First-principles data

compound; symmetry; system; theory; remark; result; experimental value
FePbGe; Ima2; -; MACE-MPA-0 (machine-learned potential); -; "G_Hill 30.04 GPa; Hill-averaged Young's modulus 78.76 GPa; ν (Hill average) 0.311; longitudinal wave speed c_L in a polycrystal 3.316 km/s; polycrystalline shear wave velocity 1.736 km/s; Debye temperature derived from elastic moduli 218.0 K"; -
TaOF2; P4/mmm, #123; -; MACE-MPA-0 (machine-learned potential); -; incompressibility 114 GPa; -
C6H2F4; P2_1/c, #14; at 6 GPa; PET-OMat-S+D3(BJ) (machine-learned potential); -; lowest optical-branch frequency at the BZ center (negative for an imaginary mode) 74.29 cm⁻¹; -
BaPdCuGa; R3m, #160; -; HSE06; -; ΔH_f -0.54 eV per atom; -
C4H9NO4Se; Pc, #7; at 3 GPa; r2SCAN+D3(BJ); -; CBM effective mass 2.02 m_0; -
PbHg2S3; P3m1; on the lattice of PbCd2S3; HSE06; -; computed smallest direct gap 1.347 eV; -
K3TaSe3Te; Cmc21; -; HSE06; -; computed bandgap 2.56 eV; -
AuSnBi; Cm, #8; -; HSE06; -; computed bandgap 0.00 eV; -
Sc3RuIr2Al3; P-62m, #189; -1.2% uniaxial strain along [0001]; r2SCAN; doubtful; DOS near E_F (about ±0.2 eV) 0.743 states/eV per atom; -
Be8CoIrAl2; P-4m2, #115; -1% uniaxial strain along [100]; PBEsol; -; computed smallest direct gap 0.637 eV; -
HfTaGe; I4/mmm, #139; -; r2SCAN; -; DOS near E_F (about ±0.2 eV) 0.392 states/eV per atom; -
Ba2YAuO6; P4/mmm, #123; P4/mmm order with 33% unlike pairs; r2SCAN; -; computed bandgap 0.00 eV; -
triclinic BiNbO4; -; -1% biaxial strain in the (010) plane; r2SCAN; doubtful; harmonic mean of the directional hole effective masses 1.274 m_0; -
C12H11Cl3CoN6; P-1; at 2 GPa; rVV10; -; volume per atom 10.5 A^3/atom; C12H11Cl3CoN6 (P-1) at ambient pressure: volume 11.87 Å³/atom (100 K, diffraction)
Ta2Mn2Cr3Ru; Pmmm, #47; on the lattice of Mn2V2Cr3Ru; LDA; -; net spin moment 0.21 Bohr magnetons per atom; -
MgScRhPt; F-43m, #216; -; PET-MAD-S 1.6 (machine-learned potential); -; lowest optical-branch frequency at the BZ center (negative for an imaginary mode) 131.4 cm⁻¹; -
Mg3IrO6; R-3; -; PBEsol; -; volume per atom 10.8 A^3/atom; -
SnPtS2Te2; Imm2, #44; +2% uniaxial strain along [010], other dimensions held; r2SCAN; -; computed bandgap 0.00 eV; -
SrZnBiSb; I4/mmm, #139; -; HSE06; -; volume per atom 29.1 A^3/atom; -
TaCo4Ge6; I-42m, #121; -; BLYP; doubtful: it includes the strain energy of another functional's geometry; ΔH_f 0.13 eV per atom; -
Ce2CuRuSi2; P-4m2, #115; +1.5% biaxial strain in the (001) plane; PBEsol; doubtful; DOS near E_F (about ±0.2 eV) 2.396 states/eV per atom; -
SrAl2TiO6; R32, #155; -; mBJ; -; harmonic mean of the directional hole effective masses 1.541 m_0; -
hexagonal Pu2O3; -; +3.6% uniaxial strain along [11-20], other dimensions held; r2SCAN; doubtful; "DOS near E_F (about ±0.2 eV) 0.901 states/eV per atom; spin polarization near E_F 100 %"; -
AgCuF3; Pm-3m, #221; -; r2SCAN; -; ΔH_f -1.51 eV per atom; -